Crystal & Symmetry & Case & Method & Remark & Volume [Å³ per atom] & expt. \\
\hline
Ba$_2$ReH$_7$ & Cm & biaxial ε$_∥$ = -1.6%, (001) plane & r2SCAN meta-GGA & - & 14.2 & - \\
KInGe & P$\bar{6}$m2 & - & DFT (PBEsol) & - & 32.0 & - \\
Fe2Co & I4/mmm & at 12 GPa & DFT (PBEsol) & - & 10.5 & - \\
Ba$_3$V$_2$O$_8$ & R$\bar{3}$m & biaxial ε$_∥$ = -1%, (0001) plane & PET-OMat-S (machine-learned potential) & - & 16.5 & unstrained Ba3V2O8 (R-3m): volume 15.70 Å³/atom (diffraction) \\
CsCl-type CoHf & - & - & LAK & not the ground state & 16.7 & volume 15.84 Å³/atom (diffraction) \\
ordered Na$_2$Se$_{0.75}$S$_{0.25}$ & Pm$\bar{3}$m & - & DFT (PBEsol) & - & 25.0 & - \\
Si$_5$C & P3m1 & at a pressure of 6 GPa & HSEsol & - & 15.7 & - \\
ordered Si$_{0.25}$Ge$_{0.75}$Cl$_2$ & Pm & - & r2SCAN+D3(BJ) & - & 29.0 & - \\